First-principles data

- hexagonal ordered Ge1.5Si1.5N4 (P-6): PET-OMAD-S (machine-learned potential) volume 11.4 Å³/atom
- tetragonal ordered BaPd2P0.5As1.5 (P4mm): DFT (PBE) volume 22.4 Å³/atom
- trigonal LAO (P3m1): DFT (r2SCAN) theoretical density 5.270 g/cm³, nearest-neighbor distance averaged over all atoms 2.028 Å, lattice parameter a 3.507 Å, c 6.327 Å, average distance from the Al site to its 4 nearest neighbors 1.963 Å [measured: LaAlO3 (perovskite, R-3c): density 6.532 g/cm³ (from unit-cell volume)]
- antifluorite Rb2Se (Fm-3m), +2.4% biaxial strain in the (110) plane: PBE+D3(BJ) strain-induced change in total energy 3.708 meV per atom, average of the two in-plane principal stresses (tension taken as positive) 0.565 GPa
- VSe (P63/mmc): MS2 (remark: not the ground state) magnetization M 1.37 Bohr magnetons per atom
- orthorhombic Lu2CoSn4 (Cmcm): DFT (PBE) volume 23.0 Å³/atom
- hexagonal TaMoSe2Te2 (P-6m2), +3.6% isotropic strain within the (0001) plane: rev-vdW-DF2 D(E) averaged from about 0.2 eV below to about 0.2 eV above EF 0.606 states/eV per atom, average of the two in-plane principal stresses (tension taken as positive) 4.556 GPa
- tetragonal CaMn2Pb2 (I4/mmm), opposite spins on successive (001) layers: WC (remark: doubtful: it includes the strain energy of another functional's geometry) energy difference ΔE with respect to the ferromagnetically initialised state -22.43 meV per Mn atom
- SnGe3Se3Te (Pm): rev-vdW-DF2 minimum first-shell distance around Te 2.777 Å, longest Te–X distance (X = first-shell neighbor) 2.840 Å
- zinc selenide: PBE+D3(BJ) volume 22.5 Å³/atom [measured: volume 22.55 Å³/atom (diffraction)]
- cubic K2TlScBr6 (Fm-3m): DFT (PBEsol) lattice parameter a 11.39 Å, theoretical density 3.627 g/cm³, nearest-neighbor distance averaged over all atoms 2.948 Å, minimum first-shell distance around K 4.033 Å, longest K–X distance (X = first-shell neighbor) 4.033 Å
- tetragonal Sc2InN3 (I4/mmm), -1.5% [001] uniaxial strain: GW (G0W0 from PBE) computed direct band gap 1.486 eV
- tetragonal SnBi (I-4m2), under biaxial strain of +3.6% in the (100) plane, other dimensions fixed: PET-OMat-S (machine-learned potential) lowest ω_opt(Γ) (< 0 if imaginary) 34.78 cm-1
- orthorhombic TaSi (Cmmm): DFT (r2SCAN) volume 15.6 Å³/atom
- eskolaite (chromium(III) oxide), -2% isotropic strain within the (0001) plane: DFT (PBEsol) lattice strain perpendicular to the (0001) planes 2.180 %
- Ga2PAs (P3m1): DFT (PBE) computed direct band gap 0.665 eV [measured: GaP0.5As0.5 (alloy, F-43m): smallest direct gap 2.04 eV (polycrystal, 1e+17 carriers per cm³, 300 K, electroreflectance)]
- monoclinic ordered AsSbSe0.5Te2.5 (Pm): TPSS directionally averaged hole effective mass (harmonic mean) 0.115 mₑ
- orthorhombic HfTaCo6Al4 (Pmm2): DFT (r2SCAN) magnetization M 0.29 Bohr magnetons per atom
- tetragonal stannous fluoride (P41212), initialized in the P212121 phase: DFT (PBE) theoretical density 4.470 g/cm³, lattice parameter a 5.246 Å [measured: SnF2 (monoclinic, C2/c): density 4.85 g/cm³]
- Ti2IrPtSi4 (Pm), +1.5% biaxial strain in the (100) plane: SCAN volume 14.2 Å³/atom
- monoclinic Bi2AuCuS4 (Pm), +0.75% isotropic strain within the (001) plane: DFT (PBEsol) strain-induced change in total energy 0.767 meV per atom, average of the two in-plane principal stresses (tension taken as positive) 0.787 GPa
- Co2PtNiSi4 (Pm), +1.2% uniaxial strain along [010]: DFT (r2SCAN) D(E) averaged from about 0.2 eV below to about 0.2 eV above EF 0.183 states/eV per atom, strain-induced change in total energy 0.806 meV per atom, uniaxial stress (tension positive) 2.100 GPa
- cubic MoCo2 (Fd-3m), lattice fixed to that of NbCo2: PET-OMat-S (machine-learned potential) B0 183 GPa
- SrFe9Ge4 (I4/mcm): DFT (PBE) enthalpy of formation -0.13 eV per atom